{"compound": "B2NP", "space_group": "P-6m2", "system": "at 1.5 GPa", "method": "SevenNet-l3i5+D3(BJ) (machine-learned potential)", "volume [Å³/atom]": 11.2}
{"compound": "antifluorite Li2Se", "space_group": "Fm-3m", "system": "+1% biaxial strain in the (110) plane", "method": "HSE06 hybrid DFT", "calculated band gap [eV]": 4.19}
{"compound": "orthorhombic Li₂AgBi", "space_group": "Cmcm, no. 63", "method": "DFT (PBE)", "bulk modulus [GPa]": 30}
{"compound": "hexagonal gallium telluride", "space_group": "P6₃/mmc, no. 194", "method": "DFT-LDA", "formation energy [eV/atom]": -0.15, "lab value": "GaTe (C2/m): formation enthalpy = -78.8 kJ/mol (298 K, calorimetry)"}
{"compound": "trigonal tin dioxide", "space_group": "P3₂21, no. 154", "method": "PBE+D3(BJ)", "elastic constant C11 [GPa]": 17.82, "elastic constant C12 [GPa]": 15.13, "elastic constant C13 [GPa]": 9.67, "elastic constant C33 [GPa]": 42.50, "elastic constant C44 [GPa]": 1.08}
{"compound": "orthorhombic PbSrTi₂O₆", "space_group": "Amm2, no. 38", "method": "DFT (PBEsol)", "volume [Å³/atom]": 12.1}
{"compound": "orthorhombic tantalum pentoxide", "space_group": "Pmmn, no. 59", "system": "+2% (100) biaxial strain", "method": "DFT (PBEsol)", "volume [Å³/atom]": 14.2, "lab value": "unstrained Ta2O5 (Pmmm): volume = 12.73 Å³/atom (diffraction)"}
{"compound": "InGaSe2", "space_group": "P4/ncc", "method": "SevenNet-l3i5 (machine-learned potential)", "remark": "doubtful: it includes the strain energy of another functional's geometry", "formation energy [eV/atom]": -0.51}
{"compound": "monoclinic Si₂CGe", "space_group": "Pm, no. 6", "system": "-2.25% biaxial (001) strain at constant perpendicular cell length", "method": "DFT (PBEsol)", "mean distance to the nearest neighbour [Å]": 2.002, "shortest distance from C to its first shell of neighbours [Å]": 1.872, "longest distance from C to its first shell of neighbours [Å]": 1.962}
{"compound": "δ-MoN", "space_group": "P63mc", "method": "DFT (PBEsol)", "volume [Å³/atom]": 9.8, "lab value": "volume = 10.01 Å³/atom (diffraction)"}
{"compound": "orthorhombic WVO₄", "space_group": "Cmmm, no. 65", "system": "AFM stacking of FM (010) layers", "method": "HSE06 hybrid DFT", "largest spin moment on one atom [μB]": 1.453}
{"compound": "GeSSe", "system": "ultrathin sheet", "method": "DFT (PBEsol)", "lattice constant a [Å]": 3.479, "mean distance to the nearest neighbour [Å]": 2.463, "height between the outermost atoms [Å]": 2.899, "shortest distance from Ge to its first shell of neighbours [Å]": 2.434, "longest distance from Ge to its first shell of neighbours [Å]": 2.522}
{"compound": "tetragonal sodium zinc antimonide", "space_group": "P4/nmm, no. 129", "method": "PET-OMAD-S (machine-learned potential)", "volume [Å³/atom]": 23.8, "lab value": "volume = 24.61 Å³/atom (diffraction)"}
{"compound": "hexagonal TaWSe₄", "space_group": "P6̄m2, no. 187", "system": "+0.5% (0001) biaxial strain", "method": "DFT (PBE)", "density of states within about 0.2 eV of the Fermi level [states/eV per atom]": 0.431}
{"compound": "WTaNbMo3", "space_group": "Cmm2", "method": "PET-OMat-S (machine-learned potential)", "formation energy [eV/atom]": -0.06}
{"compound": "wurtzite mercury telluride", "system": "using the CdTe cell parameters", "method": "DFT (PBEsol)", "mean distance to the nearest neighbour [Å]": 2.811, "mean distance from the Hg site to its 4 nearest neighbours [Å]": 2.812}
{"compound": "lead selenide", "system": "ultrathin sheet, +0.5% in-plane uniaxial strain perpendicular to the shortest lattice vector", "method": "DFT-LDA", "ionization potential [eV]": 4.60}
{"compound": "monoclinic Hf₄Zr₂CS₅", "space_group": "Cm, no. 8", "method": "DFT (PBE)", "density of states within about 0.4 eV of the Fermi level [states/eV per atom]": 0.407}
{"compound": "orthorhombic ZrSiCSn", "space_group": "Pmn2₁, no. 31", "method": "DFT (PBEsol)", "volume [Å³/atom]": 16.7}
{"compound": "hexagonal lutetium phosphate", "space_group": "P6₂22, no. 180", "system": "using the CePO₄ cell parameters", "method": "PBE0", "calculated smallest direct gap [eV]": 7.154, "lab value": "unstrained LuPO4 (I41/amd): band gap = 8.3 eV"}
{"compound": "CaCu5-type LaCu₅", "method": "rSCAN", "volume [Å³/atom]": 15.6}
{"compound": "MoW", "space_group": "P4/mmm", "method": "DFT (PBE)", "volume [Å³/atom]": 16.2}
{"compound": "orthorhombic MgZn₂O₃", "space_group": "C222₁, no. 20", "method": "AM05", "formation energy [eV/atom]": -1.83}
{"compound": "orthorhombic BaSrHfSnO₆", "space_group": "Pmmm, no. 47", "system": "+1.6% [010] uniaxial strain", "method": "HSE06@PBE", "calculated smallest direct gap [eV]": 5.263}
{"compound": "trigonal Sr₂TiMoTe₆", "space_group": "P3̄m1, no. 164", "method": "DFT (PBEsol)", "calculated band gap [eV]": 0.00}
{"compound": "tetragonal Cd₃S₂Se", "space_group": "I4̄m2, no. 119", "method": "HSE06+D3(BJ)", "calculated band gap [eV]": 1.92}
{"compound": "trigonal MgZnO₂", "space_group": "P3m1, no. 156", "system": "+1.5% (0001) biaxial strain", "method": "PET-MAD-S 1.6 (machine-learned potential)", "volume [Å³/atom]": 12.1}
{"compound": "monoclinic Pd₂GeSi", "space_group": "P2₁/m, no. 11", "method": "DFT (PBE)", "density of states within about 0.2 eV of the Fermi level [states/eV per atom]": 0.285}
{"compound": "trigonal Ta₃Si₃CGe₅", "space_group": "P3m1, no. 156", "method": "optB88-vdW", "density of states within about 0.4 eV of the Fermi level [states/eV per atom]": 0.656}
{"compound": "orthorhombic ReB", "space_group": "Cmcm, no. 63", "method": "PET-OMAD-S (machine-learned potential)", "volume [Å³/atom]": 10.0}
{"compound": "monoclinic ZrPtSe₄", "space_group": "P2/c, no. 13", "method": "HSE06@PBE", "calculated smallest direct gap [eV]": 0.863}
{"compound": "trigonal Ge₂InGaTe₅", "space_group": "P3m1, no. 156", "method": "revPBE", "density of states within about 0.2 eV of the Fermi level [states/eV per atom]": 0.335}